First-principles data

[r2SCAN] YGa6Al (P4/mmm): lattice parameter a = 6.122 Å, c lattice constant = 3.925 Å
[r2SCAN] TaNbC (P3m1), vanadium dopant on a Nb site, V doping level: 16.7%: lattice parameter a = 3.105 Å, c lattice constant = 4.932 Å, average nearest-neighbor distance at the 3-coordinate dopant site = 2.096 Å, relative change in volume per atom = -1.788 %
[HSE06] Cs₃K₂CuSb₂ (C2/m): lattice parameter a = 10.86 Å, unit-cell edge length b = 6.274 Å, c lattice constant = 10.27 Å, density = 3.978 g/cm3, average nearest-neighbor distance = 3.272 Å, avg. distance from Cu to its 2 NNs = 2.525 Å
[r2SCAN] AuAl (I4/mcm), Ni dopant on an Al site (NiAl), 1-in-16 replacement: lattice parameter a = 8.768 Å, c lattice constant = 4.731 Å, average nearest-neighbor distance at the 6-coordinate dopant site = 2.587 Å, relative change in volume per atom = -0.767 %
[r2SCAN] Zr₃CuAl₃Si₂ (P6̄2m): lattice parameter a = 6.737 Å, c lattice constant = 3.794 Å, density = 5.283 g/cm3, average nearest-neighbor distance = 2.581 Å, minimum atomic pair distance r_min = 2.525 Å
[r2SCAN] beta-molybdenum diboride, Ni dopant on a Mo site (NiMo), 1-in-8 replacement: lattice parameter a = 3.002 Å, c lattice constant = 20.86 Å, average nearest-neighbor distance at the 10-coordinate dopant site = 2.366 Å, relative change in volume per atom = -0.786 %
[r2SCAN] Ir₂Cu₃Al₃ (P3m1): lattice parameter a = 4.161 Å, c lattice constant = 7.620 Å, density = 9.533 g/cm3, average nearest-neighbor distance = 2.467 Å, minimum atomic pair distance r_min = 2.404 Å
[r2SCAN] HfTi₂C₂N (P3m1): lattice parameter a = 3.123 Å, c lattice constant = 7.613 Å
[r2SCAN] V₂Ru (P3̄m1): lattice parameter a = 4.210 Å, c lattice constant = 5.156 Å, density = 8.518 g/cm3, average nearest-neighbor distance = 2.556 Å, minimum atomic pair distance r_min = 2.547 Å
[r2SCAN] ZrTiVN₃ (P3m1), Hf dopant on a Zr site (Hf_Zr), 1-in-4 replacement (remark: doubtful: the cells may differ in a second way, such as a distortion that only some of them made, so their differences needn't come from the stated change): lattice parameter a = 3.065 Å, c lattice constant = 7.422 Å, average nearest-neighbor distance at the 6-coordinate dopant site = 2.210 Å, relative change in volume per atom = -0.108 %
[r2SCAN] TiTaNbRh (F4̄3m), Zr dopant on a Ta site (ZrTa), 1-in-8 replacement: lattice parameter a = 6.383 Å, average nearest-neighbor distance at the 8-coordinate dopant site = 2.789 Å, relative change in volume per atom = 0.635 %
[r2SCAN] RbBrCl2 (R-3m): lattice parameter a = 6.043 Å, c lattice constant = 11.66 Å
[r2SCAN] Li2Sb (P31c): lattice parameter a = 7.934 Å, c lattice constant = 6.551 Å
[r2SCAN] TaNi5 (P-1): lattice parameter a = 3.543 Å, unit-cell edge length b = 4.410 Å, c lattice constant = 5.109 Å, density = 11.41 g/cm3, average nearest-neighbor distance = 2.489 Å, avg. distance from Ta to its 12 NNs = 2.551 Å
[r2SCAN] CaFeNiSi₂ (I4̄m2): lattice parameter a = 3.885 Å, c lattice constant = 9.920 Å
[PBEsol] ScFeAl₂ (P4/mmm): lattice parameter a = 2.931 Å, c lattice constant = 6.953 Å
[r2SCAN] Sc₃VO₇ (C222₁), Sn dopant on a vanadium site (Sn_V), 1-in-4 replacement: lattice parameter a = 7.134 Å, unit-cell edge length b = 9.813 Å, c lattice constant = 6.963 Å, average nearest-neighbor distance at the 6-coordinate dopant site = 2.021 Å, relative change in volume per atom = 1.458 %
[PBEsol] Co₃Al₄ (R3m): lattice parameter a = 2.702 Å, c lattice constant = 42.66 Å, density = 5.259 g/cm3, average nearest-neighbor distance = 2.470 Å, minimum atomic pair distance r_min = 2.407 Å
[r2SCAN] Mg6VFeO8 (P4/mmm): lattice parameter a = 4.220 Å, c lattice constant = 8.548 Å
[r2SCAN] TiS (P-6m2), Te substituting for S, 1 in 27: lattice parameter a = 3.284 Å, c lattice constant = 3.230 Å, average nearest-neighbor distance at the 6-coordinate dopant site = 2.623 Å, relative change in volume per atom = 1.659 %
[HSE06] TiSi2-type RuAl₂: lattice parameter a = 4.690 Å, unit-cell edge length b = 7.968 Å, c lattice constant = 8.748 Å, density = 6.300 g/cm3, average nearest-neighbor distance = 2.559 Å, avg. distance from Al to its 10 NNs = 2.639 Å [measured: a = 4.716, b = 8.011, c = 8.788 Å (powder, X-ray Rietveld refinement, on the paper's own axes), density = 6.206 g/cm³ (X-ray)]
[r2SCAN] ordered TaW₀.₅Mo₀.₅ (F4̄3m), Ag dopant on a Mo site (AgMo), 1-in-8 replacement: lattice parameter a = 6.447 Å, average nearest-neighbor distance at the 8-coordinate dopant site = 2.828 Å, relative change in volume per atom = 0.399 %
[r2SCAN] Au₂CuSn₃ (P6₃22): lattice parameter a = 7.446 Å, c lattice constant = 5.400 Å, density = 10.42 g/cm3, average nearest-neighbor distance = 2.749 Å, minimum atomic pair distance r_min = 2.700 Å
[r2SCAN] Si₅C (P2/m), O dopant on a C site (OC), 1-in-4 replacement: lattice parameter a = 6.270 Å, unit-cell edge length b = 3.709 Å, c lattice constant = 8.907 Å, mean separation between the doped site and its nearest neighbour (NN) = 1.476 Å, relative change in volume per atom = 4.487 %
[r2SCAN] BaMg2Ag2Ga2 (R-3m), In substituting for Ga, 1 in 8: lattice parameter a = 4.591 Å, c lattice constant = 27.21 Å, average nearest-neighbor distance at the 7-coordinate dopant site = 2.994 Å, relative change in volume per atom = 1.507 %
[r2SCAN] Ca4AuAg2In (R-3m), Y substituting for Ca (14-fold site), 1 in 16: lattice parameter a = 5.233 Å, c lattice constant = 25.57 Å, average nearest-neighbor distance at the 14-coordinate dopant site = 3.362 Å, relative change in volume per atom = -0.215 %
[r2SCAN] V₂Mn₃CoSi₂ (R3m): lattice parameter a = 3.958 Å, c lattice constant = 19.38 Å, density = 7.232 g/cm3, average nearest-neighbor distance = 2.397 Å, minimum atomic pair distance r_min = 2.359 Å
[r2SCAN] Hf₂TiRh₂NiAl₃ (Amm2): lattice parameter a = 3.182 Å, unit-cell edge length b = 12.40 Å, c lattice constant = 7.201 Å
[r2SCAN] TaAu₂Cu (P4/mmm): lattice parameter a = 2.933 Å, c lattice constant = 7.391 Å
[r2SCAN] Pd4Te (Fdd2): lattice parameter a = 9.724 Å, unit-cell edge length b = 13.20 Å, c lattice constant = 5.164 Å, density = 11.09 g/cm3, average nearest-neighbor distance = 2.664 Å, avg. distance from Te to its 12 NNs = 2.890 Å [measured: Pd4Te (primitive cubic): density = 11.4 g/cm³ (pycnometry)]
[r2SCAN] MgAuAg3 (C2/c), Cu substituting for Mg, 1 in 6: lattice parameter a = 4.056 Å, unit-cell edge length b = 21.02 Å, c lattice constant = 4.023 Å, average nearest-neighbor distance at the 12-coordinate dopant site = 2.862 Å, relative change in volume per atom = -1.040 %
[r2SCAN] PdNi₅PtGe₄ (P3m1): lattice parameter a = 3.927 Å, c lattice constant = 11.14 Å